Computed values

Crystal & Space group & System & measured & Method & Remark & Result \\
\hline
W2V2Se3Te5 & P3m1 & no spin & - & DFT-PBE & doubtful & density of states N(E) averaged over approximately E$_{F}$ ± 0.4 eV 0.495 states/eV per atom \\
C1 Mo1 S1 Zr1 & #187 & +0.5% equibiaxial strain in (0001) & - & AM05 & - & density of states N(E) averaged over approximately E$_{F}$ ± 0.4 eV 0.520 states/eV per atom \\
NiCr2O4 & Fd-3m & +1.5% biaxial strain in the (001) plane & unstrained NiCr2O4 (Fddd): ordered moment = 1.83 μB (for Ni, 2 K, neutron powder diffraction) & optB88-vdW & - & density of states N(E) averaged over approximately E$_{F}$ ± 0.4 eV 0.487 states/eV per atom; spin polarization near E$_{F}$ 98.96 %; maximum local spin moment 2.628 μ_B \\
Al2 Co1 & #164 & ferromagnetic order & - & DFT-PBEsol & - & density of states N(E) averaged over approximately E$_{F}$ ± 0.4 eV 0.625 states/eV per atom; spin polarization near E$_{F}$ -8.41 %; maximum local spin moment 0.395 μ_B \\
C2 Hf3 Mo3 N4 & #156 & +1.5% equibiaxial strain in (11$\bar{2}$0) & - & DFT-r2SCAN & - & density of states N(E) averaged over approximately E$_{F}$ ± 0.4 eV 0.390 states/eV per atom \\
As1 Fe1 S1 Y1 & #129 & opposite spins on successive (100) layers & - & DFT-PBE & - & density of states N(E) averaged over approximately E$_{F}$ ± 0.4 eV 0.697 states/eV per atom; maximum local spin moment 1.725 μ_B; total energy with respect to the ferromagnetically initialised solution 11.53 meV per Fe atom \\
B5 P6 Sb1 & #38 & - & - & DFT-PBE & - & density of states N(E) averaged over approximately E$_{F}$ ± 0.4 eV 0.279 states/eV per atom \\
Ti3MoAl8 & Amm2 & +0.75% uniaxial strain along [100] & - & DFT-r2SCAN & - & density of states N(E) averaged over approximately E$_{F}$ ± 0.4 eV 0.496 states/eV per atom; energy relative to the unstrained structure 0.426 meV per atom; longitudinal stress in uniaxial tension (+) or compression (−) 1.283 GPa \\
C1 Nb1 Ta1 & #10 & - & - & DFT-PBEsol & - & density of states N(E) averaged over approximately E$_{F}$ ± 0.4 eV 0.397 states/eV per atom \\
Se3 Te1 & #65 & - & - & DFT-PBEsol & - & density of states N(E) averaged over approximately E$_{F}$ ± 0.4 eV 0.545 states/eV per atom \\
C1 Ge2 Si9 & #156 & - & - & rev-vdW-DF2 & - & density of states N(E) averaged over approximately E$_{F}$ ± 0.4 eV 0.059 states/eV per atom \\
Nb1 Te4 W1 & #11 & - & - & PBE+D3(BJ) & - & density of states N(E) averaged over approximately E$_{F}$ ± 0.4 eV 0.403 states/eV per atom \\
C14 TiFe$_{2}$ & - & ε_[0001] = +3.6%, uniaxial & TiFe2 (P63/mmc): ordered moment = 1.4 μB (for Fe, the largest, on the 6h site, at 4 K) & DFT-PBEsol & doubtful & density of states N(E) averaged over approximately E$_{F}$ ± 0.4 eV 1.117 states/eV per atom; spin polarization near E$_{F}$ -6.34 %; maximum local spin moment 1.786 μ_B \\
Al8 Cu4 Y1 & #139 & (001) biaxial strain, ε$_{∥}$ = +3%, ε$_{⊥}$ = 0 & - & DFT-PBEsol & - & density of states N(E) averaged over approximately E$_{F}$ ± 0.4 eV 0.293 states/eV per atom; energy relative to the unstrained structure 20.07 meV per atom; mean in-plane stress (negative in compression) 6.843 GPa \\
Co3Ni2Si10 & C2/m & -2% uniaxial strain along [001] & - & DFT-PBE & - & density of states N(E) averaged over approximately E$_{F}$ ± 0.4 eV 0.228 states/eV per atom; energy relative to the unstrained structure 4.519 meV per atom; longitudinal stress in uniaxial tension (+) or compression (−) -5.562 GPa \\
Al1 Mg1 & #227 & - & - & DFT-PBEsol & - & density of states N(E) averaged over approximately E$_{F}$ ± 0.4 eV 0.430 states/eV per atom \\
Ge7 Si1 Sn4 & #156 & -1.6% equibiaxial strain in (0001) & - & DFT-PBE & - & density of states N(E) averaged over approximately E$_{F}$ ± 0.4 eV 0.143 states/eV per atom \\
Pt1 Sb2 & #205 & in the PtBi$_{2}$ lattice & - & DFT-r2SCAN & - & density of states N(E) averaged over approximately E$_{F}$ ± 0.4 eV 0.234 states/eV per atom \\
N2 Nb1 Ta1 & #38 & - & - & DFT-PBEsol & - & density of states N(E) averaged over approximately E$_{F}$ ± 0.4 eV 0.184 states/eV per atom \\
Mo1 Re1 S3 Se1 & #156 & - & - & PBE+D3(BJ) & - & density of states N(E) averaged over approximately E$_{F}$ ± 0.4 eV 0.458 states/eV per atom; spin polarization near E$_{F}$ 8.99 %; maximum local spin moment 0.390 μ_B \\
Co3S4 & Fd-3m & +2.4% shear strain between [110] and [001] & - & DFT-PBE & - & density of states N(E) averaged over approximately E$_{F}$ ± 0.4 eV 0.664 states/eV per atom; energy relative to the unstrained structure 1.299 meV per atom; shear stress 1.234 GPa \\
C2 Nb1 Ta1 & #174 & - & - & rSCAN & - & density of states N(E) averaged over approximately E$_{F}$ ± 0.4 eV 0.449 states/eV per atom \\
Fe1 Sb1 & #63 & -1.6% equibiaxial strain in (001) & - & DFT-PBEsol & - & density of states N(E) averaged over approximately E$_{F}$ ± 0.4 eV 0.841 states/eV per atom; maximum local spin moment 1.349 μ_B; energy relative to the unstrained structure 6.165 meV per atom; mean in-plane stress (negative in compression) -3.669 GPa \\
Al2 As1 B6 P7 & #156 & - & - & DFT-r2SCAN & - & density of states N(E) averaged over approximately E$_{F}$ ± 0.4 eV 0.142 states/eV per atom \\
Zr4S2Se3Te3 & P3m1 & - & - & optB88-vdW & - & density of states N(E) averaged over approximately E$_{F}$ ± 0.4 eV 0.508 states/eV per atom \\
Cu1 Hf5 Sn3 & #193 & - & - & DFT-PBEsol & - & density of states N(E) averaged over approximately E$_{F}$ ± 0.4 eV 0.707 states/eV per atom \\
CuSe2 & Pa-3 & - & - & DFT-r2SCAN & - & density of states N(E) averaged over approximately E$_{F}$ ± 0.4 eV 0.551 states/eV per atom \\
C2 Ge4 Si5 Sn1 & #6 & - & - & WC & doubtful & density of states N(E) averaged over approximately E$_{F}$ ± 0.4 eV 0.211 states/eV per atom \\
Co1 Si1 V1 & #62 & +3% equibiaxial strain in (001) & - & PW91 & doubtful: the average over energy may be far from the value at the Fermi level itself, and can even change the other way & density of states N(E) averaged over approximately E$_{F}$ ± 0.4 eV 0.805 states/eV per atom \\
Co1 Rh1 & #166 & - & - & DFT (LDA) & - & density of states N(E) averaged over approximately E$_{F}$ ± 0.4 eV 1.391 states/eV per atom; maximum local spin moment 1.648 μ_B \\
Fe1 Mn1 Ni6 & #65 & - & - & r2SCAN+rVV10 & - & density of states N(E) averaged over approximately E$_{F}$ ± 0.4 eV 0.491 states/eV per atom; spin polarization near E$_{F}$ -37.73 %; maximum local spin moment 3.497 μ_B \\
Al2 As1 B4 N5 & #156 & 6 GPa & - & PBEsol+D3(BJ) & - & density of states N(E) averaged over approximately E$_{F}$ ± 0.4 eV 0.167 states/eV per atom \\